Calculated properties

Task: estimate the r2SCAN result for a neutral W-on-Ru antisite in AlWRu in P3m1 (27-atom cell).
Answer: average nearest-neighbor outward relaxation at the defect site 0.019 Å and largest displacement magnitude among host-lattice atoms 0.073 Å

Q: What does LDA give for a NaCl-type SnSe(001) slab (14.9 Å film)?
A: The E_vac − E_VBM is 4.31 eV.
When SnSe (orthorhombic (GeS-type, Pnma)) is measured, the ionisation energy is 4.92 eV ((100) face, XPS secondary cut-off).

Task: estimate the PBE+D3(BJ) result for a sheet of WMoSe4 in Pmmn (5 layers).
Answer: E_vac − E_VBM 4.87 eV

Task: estimate the PW91 result for orthorhombic ZrPtGe2 in Pmn2_1 (remark: doubtful: it includes the strain energy of another functional's geometry).
Answer: E_form -0.55 eV atom⁻¹

Task: estimate the RPBE result for a W(111) slab (4.6 Å film) (remark: doubtful).
Answer: workfunction 3.80 eV
In the lab, it shows a work function of 4.47 eV (bcc, single crystal, (111) face, field emission retarding potential).

Task: estimate the LDA result for a rhombohedral Ca2N(11-20) slab in R-3m (8.9 Å film) (remark: doubtful: it includes the strain energy of another functional's geometry).
Answer: specific surface energy 0.94 J/m2

Task: estimate the PBE result for cubic ordered ZnTe0.75S0.25 in P-43m (remark: doubtful).
Answer: ε_s 12.0

Q: What does PBE give for a rhombohedral Ca2NCl(11-20) slab in R-3m (10.9 Å film) (remark: doubtful: it includes the strain energy of another functional's geometry)?
A: The specific surface energy is 0.93 J/m2.

Q: What does PET-OMat-S (machine-learned potential) give for a neutral Mo vacancy (VMo) (site 1 of 2) in trigonal ordered W0.5Mo0.5N in P3m1 (32-atom cell, from the pure elements)?
A: The E_form is 0.11 eV.

Task: estimate the PET-OMAD-S (machine-learned potential) result for orthorhombic TiSnS4 in Imma.
Answer: volume per atom 21.1 Å^3/atom

Q: What does AM05 give for L10 NiPt in P4/mmm?
A: The magnetic moment is 0.52 μ_B/atom.
Experiment gives Ni0.5Pt0.5 (alloy, Fm-3m) a saturation moment per atom of 0.22 μB (average moment per atom).

Q: What does PBEsol give for hexagonal ZrNb2 in P-6m2?
A: The average DOS within approximately ±0.4 eV of the Fermi level is 1.209 states/eV per atom.

Task: estimate the PBE result for a hexagonal GaSe(10-10) slab in P6_3/mmc (13.0 Å film).
Answer: specific surface energy 0.30 J/m2

Q: What does PET-OMat-S (machine-learned potential) give for an orthorhombic In5NP3As(010) slab in Imm2 (8.2 Å film)?
A: The specific surface energy is 0.54 J/m2.

Q: What does PBE0@PBE give for a two-dimensional crystal of trigonal ordered In0.5Ga0.5S in P-3m1 (2 layers)?
A: The calculated lowest direct band-gap energy E_dir is 3.084 eV.

Task: estimate the PBEsol result for a neutral Sc vacancy (VSc) (next to 1 C, 3 Cl and 2 O) in a sheet of Sc4COCl4 (20-atom cell, from the pure elements).
Answer: E_form 2.86 eV